DFT results

Calculations on GaAlP2 (R3m) with PET-MAD-S 1.6 (machine-learned potential) yield a mean atomic volume of 20.4 Å³ per atom. With MACE-MPA-0 (machine-learned potential), we obtain for CrMnO4 (#11) (-0.8% uniaxial strain parallel to [001]) a mean atomic volume of 10.6 Å³ per atom. When unstrained CrMnO4 (Cmcm) is measured, the volume is 12.84 Å³/atom (298 K, diffraction). With rev-vdW-DF2, we obtain for ordered WSe1.25Te0.75 (#6) a mean atomic volume of 22.6 Å³ per atom. Calculations on SiS2-type BeI2 (-0.8% uniaxial strain parallel to [001]) with MACE-MPA-0+D3(BJ) (machine-learned potential) yield a mean atomic volume of 32.0 Å³ per atom. Experiment gives unstrained BeI2 (Ibam) a volume of 34.29 Å³/atom (diffraction). With MACE-MPA-0 (machine-learned potential), we obtain for In2GaAl3N6 (#8) a mean atomic volume of 12.4 Å³ per atom. Calculations on TaVSe5 (I4mm) with CHGNet 0.3.0 (machine-learned potential) yield a mean atomic volume of 39.4 Å³ per atom. With LDA, we obtain for ordered InP0.75Sb0.25 (#38) (-1.2% uniaxial strain parallel to [010]) a mean atomic volume of 26.9 Å³ per atom. Calculations on ordered Sn0.25Ge0.75S (#6) with PET-OMAD-S (machine-learned potential) yield a mean atomic volume of 20.8 Å³ per atom.